Simulation summary

When orthorhombic Al4P2AsSb (Amm2) is calculated with DFT-PBE, the compression modulus is 68 GPa.

When Li2O (Pn-3m) is calculated with LAK, the computed VBM–CBM gap is 3.16 eV. Experimentally, Li2O (Fm-3m) has a band gap of 8.0 eV (single crystal).

When CsNaF2 (R-3m) is calculated with DFT-PBEsol, the ΔHf is -2.57 eV/atom.

We ran rev-vdW-DF2 on cubic germanium nitride (I-43d) and found that its energy difference ΔE with respect to the P63/m phase is 41.76 meV/atom.

When orthorhombic VScSi2 (Pmc2_1) (+4.5% uniaxial strain along [001]) is calculated with DFT-PBE, the mean atomic volume is 15.7 A^3/atom.

We ran GW (G₀W₀@PBE) on anatase (titanium dioxide) (-1% uniaxial strain along [001]) and found that its computed direct band gap is 3.989 eV. As measured, unstrained TiO2 (anatase, I41/amd) has a smallest direct gap of 3.98 eV (experiment quoted from earlier work).

When trigonal SnMnN2 (P3m1) (+1.5% biaxial strain in the (0001) plane) is calculated with r2SCAN+rVV10, the electronic density of states near the Fermi level (within about 0.2 eV) is 0.244 states/eV per atom, the mean magnitude of the group velocity on the Fermi surface is 4.409 10⁵ m/s, the spin polarization near the Fermi level is 66.98 % and the largest local magnetic moment (spin contribution) is 3.102 μB.

When trigonal NbSeTe (P3m1) is calculated with PBE+D3(BJ), the ΔHf is -0.63 eV/atom.

We ran DFT (LDA) on CuPt-ordered AlGaAs2 (R3m) (-2.25% uniaxial strain along [0001], other dimensions held) and found that its total energy per atom referenced to zero strain is 5.396 meV/atom and its longitudinal stress in uniaxial tension (+) or compression (−) is -3.462 GPa.

We ran MACE-MPA-0 (machine-learned potential) on tetragonal CuK3Cs2O2Te (P-4m2) and found that its compression modulus is 20 GPa.

When rhombohedral GaInAl2O6 (R3) is calculated with DFT-PBE, the mean atomic volume is 10.2 A^3/atom.

We ran r2SCAN+rVV10 on trigonal Pt5S7Se3 (P3m1) (P3m1 order with 30% unlike pairs) and found that its electronic density of states near the Fermi level (within about 0.4 eV) is 0.130 states/eV per atom.

We ran HSE06@PBE on rhombohedral KCsClI (R3m) (+1.12% shear strain between [1-100] and [0001]) and found that its computed VBM–CBM gap is 4.71 eV.

We ran DFT-PBEsol on hexagonal ScLuLa2O6 (P-6m2) and found that its CBM effective mass is 1.00 m0.

We ran DFT-PBE on ZrHf3Si4 (Pm) and found that its ΔHf is -0.85 eV/atom.

We ran DFT-PBE on W2MoO9 (Cmmm) and found that its maximum distance from W to its first-shell neighbors is 1.917 Å.

When RbFe2S3 (Cmcm) (+1.6% uniaxial strain along [100]) is calculated with MACE-MPA-0 (machine-learned potential), the total energy per atom referenced to zero strain is 0.740 meV/atom and the longitudinal stress in uniaxial tension (+) or compression (−) is 0.653 GPa.

We ran DFT-r2SCAN on orthorhombic GaPtCa (Pnma) (+1% uniaxial strain along [100]) and found that its maximum distance from Pt to its first-shell neighbors is 2.646 Å and its mean ε_trans is -0.306 %.

When orthorhombic SnCuAg2 (Pmm2) (at 10 GPa) is calculated with DFT-PBE, the computed VBM–CBM gap is 0.00 eV.

We ran PBE0@PBE on Cs2NaLuCl6 double perovskite (Fm-3m) and found that its computed direct band gap is 7.404 eV.

We ran PBE+D3(BJ) on WHfS4 (P-3m1) and found that its crystallographic density Dx is 7.038 g/cc, its ⟨dNN⟩ is 2.478 Å, its unit-cell parameter a is 3.323 Å, its c lattice constant is 24.20 Å and its average distance from the Hf site to its 6 nearest neighbors is 2.511 Å.

We ran PBE+D3 on a 2D slab of SnCdS3 (remark: doubtful) and found that its work function Φ is 6.56 eV.

When tetragonal SnGeSeTe (P4mm) (+1.5% uniaxial strain along [100]) is calculated with DFT-r2SCAN (remark: doubtful: so small a gap may close between the k-points), the computed VBM–CBM gap is 0.03 eV.

When a 2D slab of MoSSe (+2.4% uniaxial strain along a shortest lattice vector) is calculated with DFT-PBE, the ⟨dNN⟩ is 2.452 Å, the vertical distance between the top and bottom atoms is 3.213 Å, the minimum distance from Mo to its nearest neighbors is 2.414 Å, the maximum distance from Mo to its first-shell neighbors is 2.547 Å and the transverse in-plane strain ε_trans is -0.589 %.

When orthorhombic NbHfC2 (Imma) is calculated with DFT-PBE, the mean atomic volume is 11.8 A^3/atom.

When rhombohedral TiSiC2 (R3m) is calculated with PET-MAD-S 1.6 (machine-learned potential), the polycrystalline shear modulus in the Voigt-Reuss-Hill approximation is 99.54 GPa, the VRH Young's modulus is 252.4 GPa, the elastic stiffness c11 is 361.6 GPa, the elastic stiffness c12 is 94.43 GPa, the elastic stiffness c13 is 90.14 GPa and the elastic stiffness c33 is 360.1 GPa.

We ran HSE06@PBE on trigonal InYN2 (P-3m1) (at 8 GPa) and found that its computed direct band gap is 2.082 eV.

We ran DFT-r2SCAN on monoclinic Zn2CdMgSi2O8 (C2) and found that its mean atomic volume is 12.0 A^3/atom.

When rhombohedral AlGaO3 (R3c) (at 2.5 GPa) is calculated with HSE06@PBE, the computed VBM–CBM gap is 5.83 eV. When AlGaO3 (alloy, R-3c) is measured, the band gap is 6.45 eV (film, XPS energy-loss onset).

We ran DFT (LDA) on cubic germanium carbide (F-43m) (on the lattice of SiC) and found that its CBM effective mass is 0.32 m0.

We ran DFT-r2SCAN on orthorhombic Zr2ScKO6 (Amm2) and found that its hole conductivity effective mass (directional harmonic mean) is 1.804 m0.

When orthorhombic NbV2TiO8 (Cmmm) (+2.4% biaxial strain in the (100) plane, other dimensions held) is calculated with DFT-PBEsol, the magnetic moment is 0.25 μ_B/atom.